First-principles data

- Cu1 P1 S2 (space group Amm2): PBE+D3 E_form 0.08 eV atom⁻¹
- AlBN2 (space group Amm2), at 3 GPa: optB88-vdW directionally averaged hole effective mass (harmonic mean) 1.121 m_e
- Ca1 Li2 (space group Imma): DFT-PBEsol volume per atom 27.2 Å³ per atom [experiment: Ca1 Li2 (Fd-3m): volume 28.94 Å³/atom (diffraction)]
- 24R-carborundum, +1% (0001) biaxial strain: GFN1-xTB (tight binding) computed smallest valence-to-conduction band gap at the same k-point 2.820 eV [experiment: unstrained SiC (3C, F-43m): smallest direct gap 5.8 eV (X5v-X1c critical point transition, assigned with band calculation, reflectivity)]
- Lu1 Na1 S1 Se1 (space group I4₁md), +1.5% uniaxial strain parallel to [110]: PET-MAD-S 1.6 (machine-learned potential) volume per atom 22.6 Å³ per atom
- Nb1 O5 Ta1 (space group Pmm2), +0.5% uniaxial strain parallel to [001]: DFT-PBE computed smallest valence-to-conduction band gap at the same k-point 2.236 eV
- Ga3 In3 P4 Sb2 (space group P3m1): DFT-PBEsol E_form -0.15 eV atom⁻¹
- Ge3 Si11 (space group R3m), -0.5% uniaxial strain parallel to [0001]: Tersoff (force field) total energy per atom referenced to zero strain 0.266 meV atom⁻¹, applied uniaxial stress (σ > 0 for tension) -0.826 GPa
- Al2 Ga1 P3 (space group P3m1): GFN1-xTB (tight binding) volume per atom 21.8 Å³ per atom
- TmGd2Ag3Ga8 (space group Immm): PBE+U volume per atom 19.4 Å³ per atom
- wurtzite InN (space group P63mc): r²SCAN+D4 volume per atom 15.5 Å³ per atom [experiment: volume 15.39 Å³/atom (diffraction)]
- Hf1 O8 Si2 Sn1 (space group I-4m2), strained +3% in shear between [100] and [001]: HSE06@PBE computed smallest valence-to-conduction band gap at the same k-point 4.400 eV
- lithium chromium diphosphate (space group P2₁): DFT-r2SCAN maximum spin magnetic moment on a single atom 2.870 Bohr magnetons
- InGaAlSb3 (space group P3m1): DFT-PBE E_form -0.14 eV atom⁻¹
- HfSiO4 (space group F-43m): B3LYP computed smallest valence-to-conduction band gap at the same k-point 6.557 eV
- C1 Ge4 Si4 Sn1 (space group R3m): DFT-PBEsol volume per atom 20.3 Å³ per atom
- ordered Cd₀.₅Zn₀.₅Te (space group R3m): PBEsol+D3 (remark: without LO-TO splitting) top zone-centre optical mode 189 cm-1
- Hf2 K1 Se6 Y1 (space group Amm2): DFT-PBEsol E_form -1.25 eV atom⁻¹
- O10 Ta3 V1 (space group Pm): DFT-PBE (remark: doubtful) m_e* 2.87 m_e
- Cd1 Cu1 O2 (space group P3m1), +1.6% uniaxial strain parallel to [0001]: DFT (LDA) (remark: doubtful) volume per atom 12.9 Å³ per atom
- V2NPO (space group P2/m): DFT-PBE computed E_g 0.00 eV
- C1 Ge1 Sn2 (space group P-4m2): DFT-PBEsol DOS near E_F (about ±0.2 eV) 0.181 states/eV per atom, average Fermi velocity 3.770 10⁵ m/s, Hill shear modulus 38.60 GPa, Hill-averaged Young's modulus 99.45 GPa, C11 126.7 GPa, C12 49.46 GPa
- tin difluoride (space group P4₂/mnm): DFT-PBEsol volume per atom 18.9 Å³ per atom [experiment: SnF2 (P212121): volume 18.11 Å³/atom (diffraction)]
- GeSi3 (space group P-4m2): GFN1-xTB (tight binding) (remark: doubtful: the gap is so narrow that the bands may be crossed or inverted) computed smallest valence-to-conduction band gap at the same k-point 0.388 eV